Simulation summary

crystal  symmetry  system  method  remark  result  experiment
Mg2IrSi2  P4/mbm  neutral Mg vacancy, 40-atom cell  r2SCAN meta-GGA  -  D(E) averaged from about 0.4 eV below to about 0.4 eV above E_F 0.226 states/eV per atom  -
Cu₂SiSe₃  Cmc2₁  -  GGA-PBEsol  -  electron effective mass m* 0.08 m₀  -
Ag₃NO₃Se  R3c  Mn incorporated on the Ag sublattice, 1 in 12  r2SCAN+rVV10  doubtful: the moment doesn't fit the electron count, so bands are partly filled on this k-mesh  M_tot per cell 5.036 μ_B; largest local magnetic moment (spin contribution) 4.190 μ_B  -
(110) Co₃MoW₂ surface  Pmm2  6.4 Å film  DFT-LDA  doubtful: it includes the strain energy of another functional's geometry  γ_surf 2.98 J/m2  -
FeLaO₃  Imma  -  r2SCAN meta-GGA  -  D(E) averaged from about 0.4 eV below to about 0.4 eV above E_F 0.187 states/eV per atom; spin polarisation of the electronic states near the Fermi level -31.69 %; largest local magnetic moment (spin contribution) 4.031 μ_B  FeLaO3 (orthorhombic perovskite, Pnma): ordered moment = 4.6 μB (for Fe)
CuK₂RbCs₂Sb₂  R3̄m  neutral Cu vacancy, 32-atom cell  r2SCAN meta-GGA  -  average outward breathing displacement of the defect's nearest neighbours 0.002 Å; greatest distance moved by any host atom 0.055 Å  -
(110) SnRh₄Sc₅ surface  P4/mmm  4.4 Å film  r2SCAN meta-GGA  -  γ_surf 1.43 J/m2  -
(010) CuCa₂Ge₂ surface  C2/m  4.3 Å film  GGA-PBEsol  -  WF 2.97 eV  -
Zr4I4BrCl3  P1  -  r2SCAN+D3(BJ)  -  mean bond length at the Br site for 3-fold coordination 2.826 Å  -
ordered In₀.₁₂₅Ga₀.₅Al₀.₃₇₅As  Pm  Cd incorporated on the Ga sublattice (site 4 of 4), 1 in 16  HSE06 hybrid DFT  doubtful: it includes the strain energy of another functional's geometry  substitution energy 1.47 eV  -
Ba3SbO6  R-3  Bi substituting for Sb, 1 in 4  HSE06 hybrid DFT  -  D(E) averaged from about 0.4 eV below to about 0.4 eV above E_F 0.559 states/eV per atom  -
Co3Si7  Im-3m  Ge substituting for Si (4-fold site), 3.57% Ge  HSE06 hybrid DFT  -  unit-cell parameter a 7.881 Å; mean dopant-site bond length (CN = 4) 2.360 Å; ΔV_atom/V_atom 0.482 %  -
HfCu₂Se₃  P2₁/m  sheet, 2 layers  rVV10  -  cleavage energy E_cl 0.42 J/m2  -
CdVTaBr₆  Cm  -  rev-vdW-DF2  -  net magnetization 0.05 Bohr magnetons per atom  -
GaIn₂P₂Sb  Cm  -  SevenNet-l3i5 (machine-learned potential)  -  formation energy -0.23 eV atom⁻¹  -
cubic perovskite TaKO₃  -  Li incorporated on the Ta sublattice, 1 in 8  DFT-LDA  -  M_tot per cell 4 μ_B; largest local magnetic moment (spin contribution) 0.405 μ_B  -
Fe3RhCo2  P4/mmm  -  PET-OMat-S (machine-learned potential)  -  lowest ω_opt(Γ) (< 0 if imaginary) 118.0 1/cm  -
Ag₃Sc₂YS₆  P31m  -  SevenNet-0+D3(BJ) (machine-learned potential)  -  formation energy -1.36 eV atom⁻¹  -
Al₃Ir₂La  P6/mmm  -  GGA-PBEsol  -  D(E) averaged from about 0.4 eV below to about 0.4 eV above E_F 0.575 states/eV per atom  -
ordered Hf₀.₇₅Zr₀.₂₅S₁.₇₅Se₀.₂₅  P3m1  neutral S vacancy (site 4 of 7), 36-atom cell, from the pure elements  revTPSS  doubtful: it includes the strain energy of another functional's geometry  formation energy 3.85 eV  -
Mn2ZnC  R3m  -  GGA-PBEsol  -  single-crystal elastic constant C12 89.66 GPa; single-crystal elastic constant C13 110.0 GPa; single-crystal elastic constant C33 297.2 GPa; single-crystal elastic constant C44 87.32 GPa; largest local magnetic moment (spin contribution) 1.872 μ_B; ν_VRH 0.270  -
Ge₅Si  P2₁/m  -  PET-MAD-S 1.6 (machine-learned potential)  -  formation energy 0.00 eV atom⁻¹  -
NiZrGe  P4/nmm  Bi incorporated on the Ge sublattice, 1 in 8  DFT-LDA  doubtful: it includes the strain energy of another functional's geometry  substitution energy 1.71 eV  -
PtCo₄Ti  F4̄3m  Rh incorporated on the Co sublattice, 1 in 16  GGA-PBEsol  -  D(E) averaged from about 0.4 eV below to about 0.4 eV above E_F 1.296 states/eV per atom; spin polarisation of the electronic states near the Fermi level -57.61 %; M_tot per cell 21.35 μ_B; largest local magnetic moment (spin contribution) 1.521 μ_B  -